Simulation summary

HSE06 gives monoclinic OsRuRh8 [P2/m] a theoretical band gap E_g of 0.00 eV.
HSE06 gives tetragonal Ta5W4Co [P4/mmm] a theoretical band gap E_g of 0.00 eV.
r2SCAN gives hexagonal Mg3Y3PtCu2 [P-62m] a theoretical band gap E_g of 0.00 eV.
r2SCAN0 predicts that cubic Mg2Si [Fm-3m] has a theoretical band gap E_g of 1.28 eV. In experiments on it, the band gap is 0.77 eV (cubic).
HISS predicts that an ultrathin sheet of monoclinic Ga2Te5 [C2/m] (2L) has a theoretical band gap E_g of 1.33 eV. Measurements on Ga2Te5 (I4/m) find a smallest direct gap of 1.36 eV (film, optical absorption corrected for scattering).
LDA predicts that ThZr2O6 [C2/m] has a theoretical band gap E_g of 4.38 eV.
HSEsol predicts that the (11-20) surface of Ga2AlB2As5 [R3m] (3.7 Å film) has a theoretical band gap E_g of 2.10 eV.
HSE12s gives K4Zn2PbSn [Amm2] a theoretical band gap E_g of 0.48 eV.
HSE06 predicts that rhombohedral ZrNb3C3 [R3m] has a theoretical band gap E_g of 0.00 eV.
HSE06 gives an orthorhombic Ta3Nb2Fe(100) slab [Cmmm] (thickness t = 9.0 Å) a theoretical band gap E_g of 0.00 eV.
HSE12s predicts that an orthorhombic MgSi2O5(001) slab [Cmcm] (thickness t = 4.8 Å) has a theoretical band gap E_g of 5.03 eV.
HSE06 gives monoclinic Mg2La3In4 [C2/m] a theoretical band gap E_g of 0.00 eV.
HSE06+D3(BJ) gives Se3S5 [P1] a theoretical band gap E_g of 1.59 eV.
HISS gives a tetragonal Mg5Y(101) slab [P4/mmm] (thickness t = 10.0 Å) a theoretical band gap E_g of 0.00 eV.
HSE06 predicts that a (10-10)-oriented slab of Na3Ba3As2Bi (approximately 7 Å thick, indexed in the unit cell of the ordered structure) has a theoretical band gap E_g of 0.55 eV.
HSEsol gives the (010) surface of SrTa2O6 [C2/m] (5.8 Å film) a theoretical band gap E_g of 5.45 eV. Measurements on bulk SrTa2O6 (phase not stated) find a band gap of 4.4 eV (powder).